DFT results

NbC (space group Amm2); HSE06; D(E) averaged from about 0.4 eV below to about 0.4 eV above EF 0.606 states/eV per atom; largest normal-mode wavenumber at the simulation cell's Brillouin-zone center 555.0 cm^-1
RuPd2NiGe2 (space group P-4m2), +1.5% uniaxial strain along [001], other dimensions held; r2SCAN; min. optical phonon freq. at Γ (imag. as negative) 69.14 cm^-1
B₃AsPSb (space group Cm); r2SCAN; atomic volume 14.3 Å³/atom
CaAg₂Ga₃ (space group P6/mmm); PET-MAD-S 1.6 (machine-learned potential); min. optical phonon freq. at Γ (imag. as negative) 23.52 cm^-1
NiAg4Al5 (space group P4/mmm); HSE06 (remark: doubtful: it includes the strain energy of another functional's geometry); ΔEf -0.14 eV per atom
zincblende ZnTe; SevenNet-l3i5+D3(BJ) (machine-learned potential); atomic volume 28.3 Å³/atom [lab value: volume = 28.22 Å³/atom (diffraction)]
V₆WSi (space group Pm3̄); PET-OMat-S (machine-learned potential) (remark: without LO-TO splitting); maximum zone-center phonon frequency (no LO-TO splitting) 320 cm^-1
NbAu₃ (space group P4/mmm); PBEsol; B0 185 GPa
TiSnTaSe₆ (space group P3m1), biaxial ε∥ = +2%, (101̄0) plane; BEEF-vdW; atomic volume 26.7 Å³/atom
C15 NbCr2 (space group Fd-3m); HSE06; D(E) averaged from about 0.2 eV below to about 0.2 eV above EF 0.571 states/eV per atom
RbBaSb (space group P6₃/mmc); GAM; atomic volume 43.9 Å³/atom
Ti₃VC₂Si₂ (space group P3m1), fixed Ti₃VC₂Ge₂ cell; HSE06; calculated bandgap energy 0.00 eV
hexagonal delafossite YCuO₂, biaxial ε∥ = -1.6%, (101̄0) plane; PBEsol; E(ε) − E(0) 6.742 meV per atom; average of the two in-plane principal stresses (tension taken as positive) -4.383 GPa
tetradymite-type Bi₂Te₂Se (space group R3̄m), -3% axial strain in the [11̄00] direction; PET-OMat-S+D3(BJ) (machine-learned potential); min. optical phonon freq. at Γ (imag. as negative) 37.93 cm^-1
SbNTe (space group P2₁/c), biaxial ε∥ = +1%, (001) plane; GW (G0W0@r2SCAN) (remark: doubtful: the cells may differ in a second way, such as a distortion that only some of them made, so their differences needn't come from the stated change); calculated minimum direct energy gap 1.723 eV
Ti2SiGe (space group Cmmm); PET-OMat-S (machine-learned potential) (remark: without LO-TO splitting); maximum zone-center phonon frequency (no LO-TO splitting) 367 cm^-1
BaZnO₂ (space group P3₁21), -1.2% axial strain in the [0001] direction; PBEsol; atomic volume 16.4 Å³/atom [lab value: unstrained BaZnO2 (P3121): volume = 16.84 Å³/atom (diffraction)]
Lu₂Rh₂Sb (space group Immm); PBEsol; atomic volume 19.7 Å³/atom
Ti₆Ga₂P (space group P6̄2m); HISS; D(E) averaged from about 0.2 eV below to about 0.2 eV above EF 0.533 states/eV per atom
NbPt (space group P4/mmm); PET-OMAD-S (machine-learned potential); stiffness matrix element C44 145.8 GPa; Poisson's ratio (Voigt–Reuss–Hill average) 0.270; longitudinal sound speed in the polycrystalline material 4.996 km s⁻¹; polycrystalline transverse sound velocity 2.804 km s⁻¹; elastic-constant Debye temperature TD 370.1 K
AgGaSeTe (space group Cc), at 1.5 GPa; HSEsol; calculated bandgap energy 1.22 eV
CsMg₄Sb₃ (space group P4/mmm), 2 GPa; BLYP (remark: without LO-TO splitting); maximum zone-center phonon frequency (no LO-TO splitting) 274 cm^-1
Cs2HfCl4Br2 (space group C2/m), +2% biaxial strain in the (100) plane; PBEsol; atomic volume 32.7 Å³/atom
CuCo3Pt2 (space group P2/m); r2SCAN; atomic volume 12.8 Å³/atom